Computed values

PBE gives RbUS2 (rubidium uranium sulfide) in R-3m a magnetic moment per atom of 0.0 μ_B/atom. PBE predicts that CaFe4B4 in P42/n has a magnetic moment per atom of 0.0 μ_B/atom. r2SCAN gives Y2PtAu4In intermetallic in R3m a magnetic moment per atom of 0.0 μ_B/atom. PBE+U predicts that BaFeO3 in R3m has a magnetic moment per atom of 0.3 μ_B/atom. Experimentally, BaFeO3 (cubic perovskite, Pm-3m) has a saturation moment per atom of 0.7 μB (powder, in a saturating field, magnetisation). r2SCAN+rVV10 gives CoSn(BO3)2 in R-3 (remark: the magnetic order is undecided) a magnetic moment per atom of 0.3 μ_B/atom. Experiment gives it a saturation moment per atom of 0.213 μB (powder, in a saturating field, 1.8 K, saturation magnetization in fields up to 14 T). PBE predicts that ZnZrF6 (zinc zirconium fluoride) in R-3 has a magnetic moment per atom of 0.0 μ_B/atom. r2SCAN+rVV10 predicts that ZrCuSiAs-type LaZnAsO has a magnetic moment per atom of 0.0 μ_B/atom. r2SCAN gives PuPdAs (plutonium palladium arsenide) in P6_3/mmc a magnetic moment per atom of 0.0 μ_B/atom. r2SCAN+rVV10 predicts that As in P-3m1 has a magnetic moment per atom of 0.0 μ_B/atom. HSE06 gives TlUO3 (thallium uranium oxide) in Pm-3m a magnetic moment per atom of 0.0 μ_B/atom. PBE0 gives RbAlW2O8 in P-1 a magnetic moment per atom of 0.0 μ_B/atom. r2SCAN+rVV10 predicts that Li2CaPb in Fm-3m has a magnetic moment per atom of 0.0 μ_B/atom. r2SCAN predicts that Th2PuO6 in P-3m1 has a magnetic moment per atom of 0.0 μ_B/atom. HSEsol gives Tl2LuYTe4 (thallium lutetium yttrium telluride) in I-42m a magnetic moment per atom of 0.0 μ_B/atom. r2SCAN gives BiMg2O2(PO4) in Cmcm a magnetic moment per atom of 0.0 μ_B/atom. r2SCAN+U+rVV10 gives TiVBr6 (titanium vanadium bromide) in C2 (remark: the magnetic order is undecided) a magnetic moment per atom of 0.4 μ_B/atom. r2SCAN gives NaBiTi2O6 (sodium bismuth titanium oxide) in R3 a magnetic moment per atom of 0.0 μ_B/atom. r2SCAN+D4 gives TeO2 in Pnna a magnetic moment per atom of 0.0 μ_B/atom. r2SCANh predicts that BeTiN2 (beryllium titanium nitride) in P3m1 has a magnetic moment per atom of 0.0 μ_B/atom. r2SCAN+U+rVV10 gives MnPdCl6 (manganese palladium chloride) in R-3 a magnetic moment per atom of 0.0 μ_B/atom. r2SCAN predicts that Ti4Co5Si2As2 in Cmm2 has a magnetic moment per atom of 0.1 μ_B/atom. r2SCAN gives Be4Al5Mo3O16 (beryllium aluminum molybdenum oxide) in Pm (remark: the magnetic order is undecided) a magnetic moment per atom of 0.1 μ_B/atom. r2SCAN+U gives NdMnO3 in Pnma (remark: 4f moments left out) a magnetic moment per atom of 0.8 μ_B/atom. r2SCAN+U+rVV10 gives TlMnCl3 in Pnma a magnetic moment per atom of 0.0 μ_B/atom.